Simulation summary

With PET-OMat-S (machine-learned potential), we obtain for L10 NiFe a volume of 11.2 Å³ per atom. In experiments on it, the volume is 11.49 Å³/atom (diffraction).
With DFT-PBEsol, we obtain for the (100) surface plane of ordered Sn0.5Si0.5O2 (space group P-421m) (6.7 Å film) a theoretical smallest direct gap of 1.917 eV.
Calculations on a neutral Pt vacancy (site 1 of 3) in Pt3PdSi4 (space group Pm) (32-atom cell, from the pure elements) with PET-OMat-S (machine-learned potential) yield a formation energy of 1.83 eV.
Calculations on Sc2YAlSi4O14 (space group C2) with WC (remark: doubtful) yield a mean electron effective mass of 5.33 electron masses.
Calculations on a (111) film of Co (about 8 Å thick, with Fe for the outermost Co) with AM05 yield a net magnetic moment of 2.02 μB per atom.
With vdW-DF, we obtain for PbGe5 (space group P21) a volume of 26.7 Å³ per atom.
Calculations on Mg3Zn2CdTe6 (space group Cm) with PET-OMat-S (machine-learned potential) yield a volume of 33.1 Å³ per atom.
Calculations on In substituting for Si (4-fold site) in ZrCuSi2 (space group P4/nmm) (1 in 16) with SevenNet-0 (machine-learned potential) yield a substitution energy of 1.30 eV.